Calculated properties

Calculations on Hf3SnO8 (P2) with r2SCAN yield a surface V_O formation energy of 2.66 eV. With r²SCAN+rVV10, we obtain for GeSb3Te6 (P21/m) a surface energy of the most stable facet and termination of 0.18 J m-2 and a work function of the most stable termination of the lowest-energy surface of 4.83 eV. With r2SCAN, we obtain for trigonal La2Au6Sn (P-3m1) a ρ of 12.85 g/cc, a decomposition energy ΔEd (compound minus competing phases) of 33 meV atom⁻¹, a cohesive energy of 4.21 eV atom⁻¹ and a density of states at the Fermi level of 0.41 per eV per atom. With r²SCAN+rVV10, we obtain for monoclinic Li6CdBi5 (P2/m) a ρ of 7.32 g/cc, a decomposition energy ΔEd (compound minus competing phases) of 40 meV atom⁻¹, a cohesive energy of 2.37 eV atom⁻¹ and a density of states at the Fermi level of 0.23 per eV per atom. With the study of a defect (r²SCAN+rVV10, against HSE06's band edges), we obtain for an interstitial chlorine atom in tetragonal Ag3Hg2In3Te8 (P-4) a defect formation energy E_f (EF at midgap, most favorable chemical potentials) of 1.52 eV and a formation energy of the interstitial with the Fermi level at midgap, referenced to the pure element of -0.04 eV. With r²SCAN+rVV10, we obtain for Cs2Sn(NH2)6 (P-3) a cell volume per atom of 10.8 Å^3/atom. With r²SCAN+rVV10, we obtain for monoclinic Ba2CdCl6 (P21/c) a ρ of 3.92 g/cc, a decomposition energy ΔEd (compound minus competing phases) of 12 meV atom⁻¹ and a cohesive energy of 4.00 eV atom⁻¹. Calculations on Nb2Se (P4/nmm) with r²SCAN+rVV10 yield a surface energy weighted by Wulff facet area fractions of 0.636 J m-2, a dominant facet family's share of the equilibrium crystal shape (ECS) area of 70 %, a degree of flatness of the equilibrium particle shape of 5.37, an elongation of the equilibrium crystal habit of 1, a sphericity (Wulff construction) of 0.61 and a formation energy at a particle size of 5 nm of -0.481 eV atom⁻¹. With r2SCAN, we obtain for orthorhombic RuIrO4 (Cmmm) a largest atomic magnetic moment of 0.50 μB, a saturation magnetic polarisation Js of 0.00 T, an abs(P(EF)) of 0.00 % and an energy gain of the FM state over the most stable alternative spin configuration of -16 meV per magnetic atom. As measured, Tl (phase not stated) has a mean surface energy of 0.562 J/m² (525 to 559 K). With r²SCAN+rVV10, we obtain for hcp thallium an elongation of the equilibrium crystal habit of 1.04, a degree of flatness of the equilibrium particle shape of 1, a dominant facet family's share of the equilibrium crystal shape (ECS) area of 19 %, a surface energy weighted by Wulff facet area fractions of 0.524 J m-2, a formation energy at a particle size of 5 nm of 0.116 eV atom⁻¹ and a sphericity (Wulff construction) of 0.98. With r²SCANh, we obtain for rhombohedral Bi3InTe6 (R3m) a cell volume per atom of 35.2 Å^3/atom. With r²SCAN+rVV10, we obtain for orthorhombic copper germanium telluride (Imm2) an elongation of the equilibrium crystal habit of 1.05, a degree of flatness of the equilibrium particle shape of 1.052, a surface energy weighted by Wulff facet area fractions of 0.49 J m-2, a formation energy at a particle size of 5 nm of 0.005 eV atom⁻¹ and a sphericity (Wulff construction) of 0.95. Calculations on tetragonal Mn7ZnN2 (P4/mmm) with r²SCAN+rVV10 yield a ΔHf of -0.39 eV atom⁻¹. With r²SCAN+rVV10, we obtain for an alpha-aluminum phosphate(01-11) slab a specific surface energy of 1.31 J m-2. Calculations on Mg4CdSe5 (P3m1) with HSE06 yield a theoretical energy gap of 2.58 eV. Calculations on triclinic Hf3ZrO8 (P1) with r2SCAN yield a ΔHf of -3.77 eV atom⁻¹. With r²SCAN+rVV10, without spin-orbit coupling, over all directions, we obtain for wurtzite-stannite Cu2HgSiS4 an average electron effective mass of 0.23 m_e. With RPA on RPBE's orbitals, for r²SCAN's lowest face, we obtain for hexagonal YPd2Al3 (P6/mmm) a RPA surface energy of 1.65 J m-2. Calculations on trigonal Mg2ZnO3 (P-3m1) with a hybrid's calculation of manganese's light (HSE06 ΔSCF on r²SCAN+U's structure, scaled to measurement) yield an Eem(Mn²⁺) of 1.747 eV. With r2SCAN, we obtain for a half-Heusler MgCuBi(1 0 0) slab an electron work function of 4.03 eV. Calculations on rhombohedral Cd5SeS4 (R3m) with r²SCAN+rVV10 yield a total magnetic moment per atom of 0.00 μB/atom. Calculations on delta-AuSn (P63/mmc) with r2SCAN yield a total magnetic moment per atom of 0.00 μB/atom. Calculations on trigonal Zn2Mn2Nb2O9 (P-3c1) with r2SCAN yield a compression modulus of 167 GPa. With r2SCAN, we obtain for the (102) surface of KCu4S3 (P4/mmm) a specific surface energy of 0.28 J m-2. Calculations on a cubic Sr4SnAs4(1 1 0) slab (P-43n) with r²SCAN+rVV10 yield a specific surface energy of 0.99 J m-2. Calculations on orthorhombic BaPtSi2 (Pmmn) with revTPSS yield a ρ of 7.30 g/cc and a density of states at the Fermi level of 0.37 per eV per atom. Calculations on an interstitial cobalt atom in orthorhombic TiSn7O16 (Immm) with r²SCAN, against HSE06's band edges yield a min(ET − EV, EC − ET) for the deepest defect level of 1.59 eV. With r²SCAN+rVV10, we obtain for tetragonal K2TeI2Cl4 (I4/m) a theoretical energy gap of 2.05 eV. With r2SCAN, we obtain for the (20-21) surface of Al2C (P63/mmc) a specific surface energy of 1.58 J m-2. Calculations on an orthorhombic BiAsS3(1 0 1) slab (Pnma) with r2SCAN yield a specific surface energy of 0.16 J m-2. With r2SCAN, we obtain for the (110) surface of Sr3Pt4In4 (Immm) a specific surface energy of 0.87 J m-2. Calculations on an orthorhombic CuHg2Te3(1 3 2) slab (Imm2) with r²SCAN+rVV10 yield a specific surface energy of 0.39 J m-2.